According to r²SCAN, As1 Ca3 Pt8 (R3m) has a volume of 19 A^3/atom.
According to r2SCAN+rVV10, Y5Zn2Te2 (Cmcm) has a volume of 26 A^3/atom.
According to r2SCAN+rVV10, C2H3N (Cmc21) has a volume of 9 A^3/atom. Experiment gives it a volume of 10.74 Å³/atom (206 K, diffraction).
According to r2SCAN+rVV10, NaTlNpBr6 (P-31c) has a volume of 36 A^3/atom.
At the r2SCAN+rVV10 level, Y4Sb3 (I-43d) shows a volume of 28 A^3/atom. Measurements on it find a volume of 26.47 Å³/atom (diffraction).
At the r2SCAN+rVV10 level, C22H32N2O11 (P1) shows a volume of 9 A^3/atom.
At the r²SCAN level, Cs3 Ho1 Nb2 O8 (P-3m1) shows a volume of 20 A^3/atom.
According to r²SCAN, CaAgGa3 (Cmcm) has a volume of 20 A^3/atom.
According to r²SCAN, Nb5P3 (Pnma) has a volume of 16 A^3/atom.
At the r²SCAN level, C3 Ga3 Mn4 Sc2 (C2/c) shows a volume of 12 A^3/atom.
According to r²SCAN, Ca1 Ge1 Rh3 Sn1 (P-6m2) has a volume of 18 A^3/atom.
At the r²SCAN level, C5 Cr1 Ti4 (R-3m) shows a volume of 10 A^3/atom.
According to r²SCAN, HfGeS (I4/mmm) has a volume of 17 A^3/atom. In the lab, HfGeS (P4/nmm) shows a volume of 17.25 Å³/atom (diffraction).
At the r2SCAN+rVV10 level, C14H13F3O5 (P-1) shows a volume of 9 A^3/atom.
According to r²SCAN, Au5 Ca4 La1 (P4/mmm) has a volume of 24 A^3/atom.
At the r2SCAN+U+rVV10 level, Br6 Cu1 K1 Rh1 (C2) shows a volume of 29 A^3/atom.